Simulation summary

tetragonal Ac$_2$MoO$_6$ (No. 142) / r2SCAN / calculated band gap: 2.95 eV
monoclinic ScSe$_2$ (No. 12) / r2SCAN / calculated band gap: 0.42 eV
orthorhombic TiSn$_3$O$_8$ (No. 25) / G0W0 with spin-orbit coupling / calculated band gap: 3.89 eV
monoclinic Ba$_{16}$Al$_7$TiGeSb$_7$S$_{40}$ (No. 8) / HSEsol / calculated band gap: 2.02 eV
tetragonal Hf$_2$ReIr (No. 123) / r2SCAN / calculated band gap: 0.00 eV
tetragonal PbTiO3 (P4mm) / HSE06 / calculated band gap: 3.07 eV
monoclinic Ba$_2$Cu$_2$(SO$_4$)Se$_2$ (No. 5) / HSE06 / calculated band gap: 2.55 eV
tetragonal Ni$_4$Pd$_2$In$_2$N (No. 123) / r2SCAN / calculated band gap: 0.00 eV
tetragonal NaBa$_{31}$O$_{31}$Br (No. 107) / PBE0 / calculated band gap: 4.12 eV
Ga2SiSe (I-42d) / HSE06 / calculated band gap: 1.74 eV
rhombohedral Na$_3$Dy$_4$CuPd$_{24}$O$_{32}$ (No. 146) / HSE06 (remark: 4f levels left out) / calculated band gap: 0.47 eV
In2Ga3AlAs6 (Pc) / r2SCAN+rVV10 / calculated band gap: 0.89 eV
monoclinic W$_3$O$_8$(SO$_4$) (No. 4) / HSE06+D3 / calculated band gap: 2.87 eV
rhombohedral LaPaO$_4$ (No. 166) / HSE06 / calculated band gap: 4.96 eV
tetragonal CaZn(CO$_3$)$_2$ (No. 113) / PBE0 / calculated band gap: 6.45 eV
double perovskite Ba$_2$YSbO$_6$, start: r²SCAN / GW (G₀W₀@r2SCAN) / calculated band gap: 6.35 eV
monoclinic Sc$_2$Si$_2$S$_7$ (No. 14) / HSE06 / calculated band gap: 2.21 eV
orthorhombic ZnAl$_2$P$_2$S (No. 31) / HSE06 / calculated band gap: 2.60 eV
Sr3GaN3 (P63/m) / r2SCAN+rVV10 / calculated band gap: 0.85 eV
tetragonal K$_2$Zn$_{13}$Te$_{14}$ (No. 137) / HSE06 / calculated band gap: 2.04 eV
Bi2O3 (P-421c) / r2SCAN / calculated band gap: 2.07 eV; vs expt.: band gap = 2.58 eV (β, indirect)
rhombohedral Pt$_2$SbP$_7$F$_{24}$ (No. 160) / HSE06+D3 / calculated band gap: 5.17 eV
orthorhombic BTON (No. 63) / HSE06 / calculated band gap: 1.99 eV; vs expt.: BaTaO2N (cubic perovskite, Pm-3m): band gap = 1.8 eV (powder, diffuse reflectance)
orthorhombic cesium hydroselenide (No. 36) / HSE06 / calculated band gap: 3.76 eV
orthorhombic Ir$_2$Mo$_3$O$_{12}$ (No. 60) / r2SCAN+U / calculated band gap: 1.66 eV
tetragonal Rh$_2$Pd$_6$ZnIn$_7$ (No. 123) / r2SCAN+rVV10 / calculated band gap: 0.00 eV
CaLa8Ru27Si17C (Amm2) / r2SCAN / calculated band gap: 0.00 eV
KLa3SnTe3 (P21/m) / r2SCAN+rVV10 / calculated band gap: 0.09 eV
tetragonal dilithium molybdate (No. 122) / HSE06 / calculated band gap: 5.69 eV
trigonal Bi$_2$SbTe$_3$ (No. 164) / HSE06 with spin-orbit coupling / calculated band gap: 0.00 eV
tetragonal Cu$_2$InBS$_4$ (No. 82) / HSE06 / calculated band gap: 2.48 eV
orthorhombic TaCuAs$_2$ (No. 62), non-spin-polarized / r2SCAN / calculated band gap: 0.00 eV